At the r2SCAN level, trirutile CoTa2O6 shows an average volume per atom of 11.4 Å³ per atom. In experiments on CoTa2O6 (P42/mnm), the volume is 11.43 Å³/atom (diffraction).
At the HSE06 level, W2MoSiC4 in P3m1 (P3m1 order with 20% unlike pairs) shows a density of states within about 0.4 eV of the Fermi energy of 0.372 states/eV per atom.
According to PBEsol, half-Heusler ZrPtPb has a bulk modulus K of 136 GPa.
According to PBEsol, tetragonal CdGa2 in I4/mmm, No. 139 has an average volume per atom of 19.0 Å³ per atom.
At the PBE+U level, triclinic SrCr2V2O8 in P1, No. 1 shows a magnetization M of 0.61 Bohr magnetons per atom.
At the PBEsol level, monoclinic ordered Zr2In0.5Ga0.5 in C2/m, No. 12 shows an average volume per atom of 20.7 Å³ per atom.
According to EAM (force field), tetragonal Fe3CoPd2Ni6 in P4mm, No. 99 (+0.5% (110) biaxial strain) has an average volume per atom of 11.9 Å³ per atom.
At the MACE-MPA-0 (machine-learned potential) level, tetragonal Ti5WPt4 in P4/mmm, No. 123 shows an average volume per atom of 15.9 Å³ per atom.
According to SevenNet-l3i5 (machine-learned potential), orthorhombic Cs3KRb2S6 in Imm2, No. 44 has an average volume per atom of 41.1 Å³ per atom.
At the AK13 level, monoclinic PbSnSe2 in P2_1/m, No. 11 shows a computed smallest direct gap of 1.282 eV.
At the LDA level, tetragonal CuY2PSe2 in I-4m2, No. 119 shows a computed E_gap of 0.53 eV.
At the r2SCAN level, K2Ag2CuPdS4 in Cm shows a ΔEf of -0.57 eV per atom.
According to r2SCAN, Ga3Al5PAs7 in R3m (on the lattice of In3Al5PAs7) has a mean nearest-neighbor separation of 2.507 angstrom and a ⟨dNN⟩ (Ga site, 4-fold coordination) of 2.517 angstrom.
According to HSE06, cubic NaSrHfNbO6 in F-43m, No. 216 has an a-axis length of 8.043 angstrom, a calculated density of 6.101 g/cm^3 and a mean nearest-neighbor separation of 2.152 angstrom.
At the rev-vdW-DF2 level, SnTe in Pnma shows an average volume per atom of 32.1 Å³ per atom. In the lab, SnTe (Fm-3m) shows a volume of 31.55 Å³/atom (diffraction).
At the MS1 level, rhombohedral Si7Ge2Sn5 in R3m, No. 160 shows a computed smallest direct gap of 0.270 eV.
At the rVV10 level, monoclinic CBr3F3Si in C2/m, No. 12 (keeping the CCl3F3Si lattice) shows a computed smallest direct gap of 3.904 eV.
According to HSE06, tetragonal TiFeN in P4/nmm, No. 129 (parallel spin configuration) has a computed E_gap of 0.00 eV.
At the r2SCAN level, hexagonal HfPo in P6_3/mmc, No. 194 shows an a-axis length of 3.758 angstrom, a c-axis length of 8.301 angstrom, a calculated density of 12.68 g/cm^3, a mean nearest-neighbor separation of 3.002 angstrom and a minimum Hf–neighbor distance d_min of 3.002 angstrom. Experimentally, it has a = 4.058, c = 6.717 Å.
At the r2SCAN level, PdNi2In in P4/mmm (+2% biaxial strain in the (001) plane, other dimensions held) shows a density of states within about 0.2 eV of the Fermi energy of 0.761 states/eV per atom, an average electron speed at the Fermi level of 2.890 10⁵ m/s, a spin polarization near the Fermi level of -66.66 %, a max. atomic spin moment ms of 0.449 μ_B, an energy relative to the unstrained structure of 11.71 meV/atom and a direction-averaged in-plane stress σip (positive for tension) of 6.558 GPa.
At the r2SCAN+rVV10 level, trigonal ordered Sr0.25Ca0.75Au in P3m1, No. 156 shows a density of states within about 0.2 eV of the Fermi energy of 0.440 states/eV per atom.
At the PBEsol level, orthorhombic Fe3Pt4Ga in Pmmm, No. 47 shows a density of states within about 0.2 eV of the Fermi energy of 0.640 states/eV per atom, a spin polarization near the Fermi level of -41.44 %, a max. atomic spin moment ms of 2.916 μ_B, a magnetocrystalline anisotropy energy (positive for an easy axis) of -0.400 meV/atom, a MAE per unit volume (positive for easy-axis anisotropy) of -4.679 MJ/m³ and an atomic orbital magnetic moment (most magnetic element) of 0.071 μ_B.
At the HISS+SOC level, monoclinic Ag2In5 in C2/m, No. 12 shows a density of states within about 0.2 eV of the Fermi energy of 0.330 states/eV per atom.
At the PBEsol level, BaCo6As2 in P4/mmm shows a density of states within about 0.2 eV of the Fermi energy of 1.085 states/eV per atom, a spin polarization near the Fermi level of -26.38 % and a max. atomic spin moment ms of 1.718 μ_B.